Simulation summary

| Crystal | Symmetry | Case | Theory | Volume [Å³/atom] | expt. |
|---|---|---|---|---|---|
| TiWMoSe$_6$ | P3m1 | - | r2SCAN+rVV10 | 21.1 | - |
| NiVO$_4$ | P2/c | at p = 6 GPa | DFT-r2SCAN | 9.0 | - |
| MgZn$_3$C$_4$N$_8$ | R$\bar{3}$m | - | DFT-PBEsol | 10.6 | - |
| PbSn$_2$HgTe$_4$ | P2/m | - | DFT-r2SCAN | 31.9 | - |
| CSe$_2$ | Pbcn | at p = 4 GPa | rVV10 | 22.9 | - |
| Cu$_2$CdSiTe$_4$ | Ama2 | - | PET-OMat-S+D3(BJ) (machine-learned potential) | 27.4 | - |
| K$_3$BBi$_2$ | C2/c | - | DFT-r2SCAN | 38.8 | - |
| bcc Sb | - | at p = 2 GPa | DFT-r2SCAN | 26.1 | Sb (R-3m) at ambient pressure: volume = 29.96 Å³/atom (4 K, diffraction) |
| NaLiBeGeSe4 | I-4 | +1% uniaxial strain along [001] | DFT-HSE06 | 23.2 | - |
| Bi$_2$Te$_3$ | P$\bar{3}$m1 | - | PET-OMAD-S+D3(BJ) (machine-learned potential) | 32.1 | Bi2Te3 (R-3m): volume = 33.95 Å³/atom (diffraction) |
| W$_6$NiGa | Pm$\bar{3}$ | +1.2% (110) biaxial strain | PET-MAD-S 1.6 (machine-learned potential) | 15.3 | - |
| MgLaPt | C2/m | at p = 2 GPa | DFT-r2SCAN | 24.3 | - |